Within r2SCAN, the scandium chromium oxide ScCrO$_{4}$ [I4$_{1}$/amd, #141] (optimized from an orthorhombic Fddd starting geometry) is found to have a density of states within about 0.4 eV of the Fermi level of 0.323 states/eV per atom, a spin polarisation near the Fermi level of 99.81 %, a largest spin moment on one atom of 1.025 μB and an energy relative to the I41/amd structure of 0.000 meV/atom.

the copper indium germanide Cu$_{9}$In$_{2}$Ge [P4/mmm, #123] was studied in MACE-MPA-0 (machine-learned potential), where its lowest optical phonon at the zone centre (negative if imaginary) equals 64.82 cm⁻¹.

Within HSE06, CdHgSeTe [R3m, #160] is found to have a computed smallest direct gap of 0.178 eV.

Within r2SCAN, the titanium niobium aluminum carbide TiNb$_{2}$AlC$_{2}$ [P6$_{3}$/mmc, #194] (same cell size and shape as TiMo$_{2}$AlC$_{2}$) is found to have a density of states within about 0.4 eV of the Fermi level of 0.250 states/eV per atom, a shear modulus (Hill average) of 176.8 GPa, a Young's modulus (Hill average) of 437.6 GPa, an elastic constant C11 of 513.0 GPa, an elastic constant C12 of 158.8 GPa and an elastic constant C13 of 176.2 GPa.

hexagonal indium mononitride was studied in WC, where its formation energy equals 0.0 eV/atom. As measured, it has a formation enthalpy of -4.2 kcal/mol (298 K).

C26H16O2 [P21/c] (+1% biaxial strain in the (010) plane) was studied in r²SCAN+D3(BJ), where its lattice constant a equals 17.82 Å, its lattice constant b equals 7.306 Å, its lattice constant c equals 6.616 Å, its density equals 1.405 g/cm³, its mean distance to the nearest neighbour equals 1.164 Å and its shortest distance from C to its first shell of neighbours equals 1.077 Å. As measured, C26H16O2 (P21/c) has a = 17.914, b = 7.661, c = 6.658 Å (single crystal, 296 K, single-crystal X-ray diffraction, on the paper's own axes).

CoPt4Ni3Si4 [Pm] was studied in r2SCAN, where its density of states within about 0.4 eV of the Fermi level equals 0.288 states/eV per atom.

Y3Si [R-3m] was studied in SG4, where its formation energy equals -0.2 eV/atom.